DFT results

With HSE12s, we obtain for the (10-10) surface of Al3As2Sb (P63mc) (7.1 Å film) a calculated Eg (direct) of 1.644 eV.
Calculations on substitutional La on the Y site (La_{Y}) in Y2Pt3NiGe4 (C222, no. 21) (1 in 6) with GGA-PBEsol yield a substitutional energy of -0.23 eV.
With GGA-PBEsol, we obtain for Nb3W (R-3m, no. 166) a c13 of 195.0 GPa, a c33 of 265.9 GPa, a c44 of 54.40 GPa, a Poisson's ratio (Hill) of 0.412, a vL (polycrystal) of 4.860 km s⁻¹ and a vt (polycrystal) of 1.884 km s⁻¹.
Calculations on V3FeN (Cmcm, no. 63) with MACE-MPA-0 (machine-learned potential) yield an E_f of -0.57 eV per atom.
Calculations on GaAl5As5Sb (P3m1, no. 156) with M06-SX yield a calculated largest gap near EF of 1.095 eV and a calculated electronic gap between occupied and empty levels of 1.095 eV.
With HSE, we obtain for a neutral P vacancy in La6SnP2Se3 (P-1) (36-atom cell, from the pure elements) (remark: doubtful: it includes the strain energy of another functional's geometry) a formation energy of 4.23 eV.
With GGA-PBEsol, we obtain for A-type Lu2O3 (P-3m1, no. 164) an atomic volume of 12.5 Å3/atom. As measured, Lu2O3 (I213) has a volume of 14.02 Å³/atom (diffraction).
Calculations on ScIn2Ga2N5 (Cm, no. 8) with MGGAC yield a calculated largest gap near EF of 1.645 eV and a calculated electronic gap between occupied and empty levels of 1.645 eV.
Calculations on the (010) surface of Ca2CdSb2 (Pnma) (9.2 Å film) with HSE (remark: doubtful: it includes the strain energy of another functional's geometry) yield a specific surface energy of 0.81 J m⁻².
Calculations on a (10-10) surface slab of Ti2NiAl3 (about 9 Å thick (on the ordered crystal's own axes)) with r²SCAN (remark: doubtful) yield an E_vac − EF of 4.07 eV.
With B3PW91, we obtain for substitutional Zn on the Cd site (Zn_{Cd}) in CdHg3S4 (Pmn21, no. 31) (1 in 4) a calculated largest gap near EF of 1.305 eV and a calculated electronic gap between occupied and empty levels of 1.305 eV.
With GGA-PBEsol, we obtain for the (11-20) surface of Ti2InN (P63/mmc) (6.1 Å film) an E_vac − EF of 3.52 eV.
With GGA-PBEsol, we obtain for the PdNiZnIn (110) surface (F-43m, no. 216) (10.9 Å film) a specific surface energy of 1.21 J m⁻².
Calculations on a neutral Ag antisite on the Al site (Ag_{Al}) in MgAg6Al (P4/mmm, no. 123) (32-atom cell) with r²SCAN yield a mean radial shift ⟨Δr⟩ of the defect's first neighbours (negative if inward) of 0.030 angstrom and a greatest distance moved by any host atom of 0.035 angstrom.
Calculations on P substituting for Se (site 2 of 2) in NbSe2 (P63/mmc) (1 in 32) with r²SCAN+D3(BJ) (remark: doubtful: the cells may differ in a second way, such as a distortion that only some of them made, so their differences needn't come from the stated change) yield a substitutional energy of 1.35 eV.
Calculations on the (100) surface of CaCo4In6 (I-42m) (9.9 Å film) with GGA-PBEsol yield a specific surface energy of 1.30 J m⁻².
With r²SCAN, we obtain for Mo2InGaO8 (C2, no. 5) an atomic volume of 11.0 Å3/atom.
Calculations on SrCuScN (P4/nmm) with GGA-PBEsol yield a DOS within ~0.4 eV of EF of 0.410 states/eV per atom.
With rVV10, we obtain for substitutional Ge on the Ga site (Ge_{Ga}) (site 2 of 3) in U3Ga5 (Cmmm, no. 65) (5% Ge) a DOS within ~0.4 eV of EF of 1.856 states/eV per atom.
Calculations on substitutional Ti on the Sc site (Ti_{Sc}) in ScZr3Co8 (R3m, no. 160) (1 in 4) with r²SCAN yield an a of 4.817 angstrom, a c of 23.60 angstrom, a mean distance between the dopant and its 16 nearest neighbours of 2.820 angstrom and a relative change in volume per atom of -0.487 %.
With r²SCAN-L, we obtain for Au4InSnSb2 (I4/mmm, no. 139) a DOS within ~0.4 eV of EF of 0.468 states/eV per atom.
With GGA-PBEsol, we obtain for a neutral Ba interstitial in BaGd2O4 (Fd-3m) (28-atom cell, from the pure elements) (remark: doubtful: a label or description may not fit the structure that was computed) a formation energy of 2.13 eV.
Calculations on an ultrathin sheet of Te2SeO7 (Pmn21, no. 31) (1 layer) with HSE06+D3(BJ) (remark: doubtful: it includes the strain energy of another functional's geometry) yield an E_f of -0.73 eV per atom.
With PBEsol+D3, we obtain for O substituting for F in Hg3S2F2 (I213) (25% O) a calculated largest gap near EF of 0.897 eV and a calculated electronic gap between occupied and empty levels of 0.000 eV.